CsI3 (001) surface [Pnma, orthorhombic], 10.5 Å thick layer
functional: PBE
ionization potential (IP): 6.0 eV

zinc-blende GaSb (110) surface [F-43m, cubic], 4.3 Å thick layer
functional: PBE
ionization potential (IP): 4.7 eV
expt.: ionisation energy = 4.91 eV ((110) face)

Hf3Se5S [P31m, trigonal], 2D sheet, 1 ML
functional: r²SCAN+D3(BJ)
ionization potential (IP): 6.0 eV

α-MgCl2 [R-3m], sheet, 2 layers
functional: LDA
ionization potential (IP): 8.4 eV

Ga2CuAgO4 (11-20) surface [P-6m2, hexagonal], 6.0 Å thick layer
functional: SCAN
ionization potential (IP): 4.9 eV

HfGeTe4 (110) surface [Cmc21, orthorhombic], 11.5 Å thick layer
functional: r²SCAN
ionization potential (IP): 4.9 eV

MgS, film with its surfaces parallel to the (001) planes, thickness ~10 Å, Cd replacing the outermost Mg atoms
functional: HSE06@PBE
ionization potential (IP): 5.4 eV

GaSe, Sn substituting for Ga in a sheet, 1 in 18
functional: HSE06
ionization potential (IP): 4.1 eV

ordered W0.25Mo0.75O3 [Amm2, orthorhombic], 2D sheet, 1 ML
functional: HSE06@PBE
remark: doubtful
ionization potential (IP): 9.2 eV

ordered Ba0.5Sr0.5O2 (100) surface [Pmn21, orthorhombic], 10.1 Å thick layer
functional: HSE06@PBE
ionization potential (IP): 4.7 eV

wurtzite AlSb (10-10) surface, 7.5 Å thick layer
functional: PBE0@PBE
ionization potential (IP): 5.6 eV
expt.: AlSb (phase not stated): ionisation energy = 5.22 eV (photothreshold)

ordered Hf0.5Zr0.5S2 (100) surface [I-4m2, tetragonal], 7.6 Å thick layer
functional: PBE
ionization potential (IP): 5.8 eV